First-principles data

DFT-PBEsol gives Ga8P3NAs4 (R3m) a V/N of 20 Å3/atom. PET-OMat-S (machine-learned potential) gives hexagonal ordered Ta0.5Nb0.5Co3 (P-6m2, hexagonal) (+2.4% [0001] uniaxial strain) a V/N of 12 Å3/atom. PBE+U predicts that hexagonal CsK2Mn3F9 (P6_3/mmc, hexagonal) has a V/N of 17 Å3/atom. r2SCAN+rVV10 predicts that trigonal ordered Ge0.125Si0.875C (P3m1, trigonal) (-1% [0001] uniaxial strain) has a V/N of 10 Å3/atom. DFT-PBE gives rhombohedral Li3FeF6 (R-3, rhombohedral) a V/N of 11 Å3/atom. DFT (LDA) gives orthorhombic ordered SnS0.8Se0.2 (Immm, orthorhombic) (+2% (001) biaxial strain) a V/N of 24 Å3/atom. DFT-PBE gives Li6HgCl8 (Fm-3m) a V/N of 19 Å3/atom. DFT-PBEsol predicts that trigonal ordered Mg0.75Zn0.25O (P3m1, trigonal) (+3% (11-20) biaxial strain) has a V/N of 12 Å3/atom. DFT-PBE predicts that tetragonal Ta2O5 (I4/mmm, tetragonal) (under 6 GPa) has a V/N of 19 Å3/atom. Measurements on Ta2O5 (Pmmm) at ambient pressure find a volume of 12.73 Å³/atom (diffraction). PET-OMat-S (machine-learned potential) predicts that orthorhombic Li2Ag2Sn2Sb3As (Fmm2, orthorhombic) (-1.6% (100) biaxial strain) has a V/N of 27 Å3/atom. DFT-PBEsol predicts that Ti2AlN4 (Fd-3m) (at 9 GPa) has a V/N of 10 Å3/atom. PBE+D3(BJ) predicts that monoclinic Sb4Se3SI4 (Pm, monoclinic) (-1% [100] uniaxial strain) has a V/N of 30 Å3/atom. DFT-r2SCAN predicts that beta-CoAl has a V/N of 11 Å3/atom. MACE-MPA-0 (machine-learned potential) gives monoclinic Ga2GeSiO7 (Cm, monoclinic) a V/N of 11 Å3/atom. SevenNet-l3i5+D3(BJ) (machine-learned potential) gives tetragonal ordered Hf0.25Zr0.75O2 (I-42m, tetragonal) (under 6 GPa) a V/N of 11 Å3/atom. DFT-PBE gives hexagonal ordered Na0.5Li0.5Te (P6_3/mmc, hexagonal) (-1.5% (0001) biaxial strain) a V/N of 28 Å3/atom. DFT (LDA) predicts that cubic ordered Ba0.75Sr0.25Te (Pm-3m, cubic) (+2% [110] uniaxial strain) has a V/N of 40 Å3/atom. DFT-PBEsol gives tetragonal CaCu2PbSe4 (I-4, tetragonal) a V/N of 26 Å3/atom. DFT (LDA) gives hexagonal HfSeTe (P-6m2, hexagonal) (-1% (0001) biaxial strain) a V/N of 25 Å3/atom. DFT-PBEsol predicts that fluorite-type Al2Cu has a V/N of 16 Å3/atom. Experimentally, Al2Cu (I4/mcm) has a volume of 14.96 Å³/atom (diffraction). AM05 predicts that Pb2InNbO6 (P4/mmm) has a V/N of 14 Å3/atom. GFN1-xTB (tight binding) gives 4H-Ag (-1.2% (0001) biaxial strain) a V/N of 19 Å3/atom. In the lab, unstrained Ag (P63/mmc) shows a volume of 18.04 Å³/atom (diffraction). DFT-PBE predicts that rock-salt PbTe (Fm-3m) has a V/N of 36 Å3/atom. When it is measured, the volume is 33.60 Å³/atom (diffraction). SevenNet-0 (machine-learned potential) gives A15 Cr3Si (under 8 GPa) a V/N of 11 Å3/atom. Measurements on Cr3Si (Pm-3n) at ambient pressure find a volume of 11.81 Å³/atom (diffraction).